Computed values

Compound  Symmetry  Case  Theory  Remark  Result  experimental value
Mo-Re compound MoRe$_{3}$  Pmm2, #25  -  GGA-PBEsol  -  B$_{0}$ 362 GPa  -
Zn$_{2}$AsI  R3m, #160  biaxially strained by +2% in the (0001) plane, cell otherwise fixed  PET-OMat-S (machine-learned potential)  doubtful: it relaxed to a cell whose proportions differ from the given one's by over 8%  total energy per atom referenced to zero strain 7.082 meV/atom; mean biaxial stress (tension positive) 1.747 GPa  -
Bi$_{4}$AsO$_{4}$I  C2/m, #12  +1.5% strain along [001], no Poisson relaxation  SevenNet-0 (machine-learned potential)  -  total energy per atom referenced to zero strain 0.956 meV/atom; applied uniaxial stress (σ > 0 for tension) 0.961 GPa  -
hcp iridium  -  (0001) plane strained biaxially by +2%  DFT-LDA  doubtful  ⟨v$_{F}$⟩ 4.970 10⁵ m/s; total energy per atom referenced to zero strain 23.27 meV/atom  -
Ti2NbVO8  Cm  +1% biaxial strain in the (001) plane  GGA-PBEsol  -  a-axis lattice constant 12.46 Å; lattice parameter b 3.816 Å; lattice parameter c 6.525 Å; D$_{calc}$ 4.122 g/cm3; mean nearest-neighbour distance 1.870 Å; shortest Ti nearest-neighbour distance 1.844 Å  -
face-centered tetragonal indium  -  -  r2SCAN+rVV10  -  cell volume per atom 25.8 Å³ per atom  volume = 26.14 Å³/atom (diffraction)
HfTiGe2  Pmma  -  GGA-PBE  -  average DOS within approximately ±0.4 eV of the Fermi level 0.561 states/eV per atom  -
TaSbO$_{5}$  Amm2, #38  -  LDA+U  -  m$_{h}$* (harmonic average over directions) 1.997 m_0  -